First-principles data

| Crystal | Space group | Case | Theory | Remark | Result | experiment |
|---|---|---|---|---|---|---|
| TlGaF6 | R-3, rhombohedral | neutral vacant Ga site, periodic cell with 32 atoms | PBEsol | doubtful | computed maximum gap around the Fermi energy 1.443 eV | - |
| GeGa4Se7 | Pc, monoclinic | Cl incorporated on the Se sublattice (site 2 of 7), on 1 of 28 sublattice sites | HSE06+SOC | - | computed maximum gap around the Fermi energy 1.980 eV | - |
| galena (lead sulphide) | Fm-3m, cubic | N incorporated on the S sublattice, on 1 of 16 sublattice sites | HSE06 | - | computed maximum gap around the Fermi energy 0.874 eV; computed E_gap (HOMO-LUMO) 0.000 eV | undoped PbS (galena, Fm-3m): band gap = 0.4 eV |
| ordered Mg0.125Zn0.875O | Cm, monoclinic | neutral vacant O site (site 8 of 8), periodic cell with 32 atoms | rev-vdW-DF2 | - | computed maximum gap around the Fermi energy 1.440 eV; computed E_gap (HOMO-LUMO) 1.440 eV | - |
| GaAlNP | Pmn21 | - | HSE06 | - | computed maximum gap around the Fermi energy 0.462 eV; computed E_gap (HOMO-LUMO) 0.462 eV | - |
| YSc3In2N6 | P-3m1, trigonal | neutral vacant N site (next to 3 In and 3 Y), periodic cell with 36 atoms | r2SCAN | doubtful: the moment doesn't fit the electron count, so bands are partly filled on this k-mesh | computed maximum gap around the Fermi energy 0.898 eV; computed E_gap (HOMO-LUMO) 0.000 eV | - |
| perovskite strontium tin oxide | Pnma, orthorhombic | In incorporated on the Sn sublattice, 12.5% In-doped | SOGGA | - | computed maximum gap around the Fermi energy 2.083 eV; computed E_gap (HOMO-LUMO) 0.000 eV | undoped SrSnO3 (perovskite, Pnma): optical gap = 4.06 eV |
| γ-Y2Si2O7 | P21/c | Ge substituting for Si, 1 in 8 | PBEsol | - | computed maximum gap around the Fermi energy 4.810 eV; computed E_gap (HOMO-LUMO) 4.810 eV | - |
| Na2FeBr4 | Cmmm, orthorhombic | Cl incorporated on the Br sublattice (5-fold site), 6.25% Cl-doped | r2SCAN | - | computed maximum gap around the Fermi energy 1.173 eV; computed E_gap (HOMO-LUMO) 1.173 eV | - |
| BeZnTe2 | Cm, monoclinic | Al incorporated on the Zn sublattice (site 2 of 2), on 1 of 8 sublattice sites | r²SCAN+rVV10 | - | computed maximum gap around the Fermi energy 1.916 eV; computed E_gap (HOMO-LUMO) 0.000 eV | - |
| Al3P2Sb | I-4m2, tetragonal | Ge incorporated on the Al sublattice (next to 2 P and 2 Sb), on 1 of 15 sublattice sites | HSE06 | - | computed maximum gap around the Fermi energy 0.848 eV; computed E_gap (HOMO-LUMO) 0.275 eV; net magnetic moment of the simulation cell (spin only) 1 μB; largest atomic spin magnetic moment 0.133 μB | - |
| LiH2N | - | Ni incorporated on the Li sublattice in a sheet, 8.33% Ni-doped | PBEsol | doubtful | computed maximum gap around the Fermi energy 1.017 eV | - |
| BSF | Amm2, orthorhombic | neutral interstitial Li, periodic cell with 24 atoms | PBEsol | - | computed maximum gap around the Fermi energy 2.212 eV; computed E_gap (HOMO-LUMO) 0.000 eV | - |
| BaInSnH | P3m1 | Ga substituting for In, 11.1% Ga | HSE06 | - | computed maximum gap around the Fermi energy 0.782 eV; computed E_gap (HOMO-LUMO) 0.782 eV | - |
| Mg3Pb4S3Se4 | R3m, rhombohedral | Sn incorporated on the Pb sublattice (site 2 of 4), 8.33% Sn-doped | rSCAN | - | computed maximum gap around the Fermi energy 0.549 eV; computed E_gap (HOMO-LUMO) 0.549 eV | - |
| trizinc divanadate | Cmce, orthorhombic | - | TM | - | computed maximum gap around the Fermi energy 3.010 eV; computed E_gap (HOMO-LUMO) 3.010 eV | band gap = 2.96 eV (powder, UV-vis absorption edge with integrating sphere) |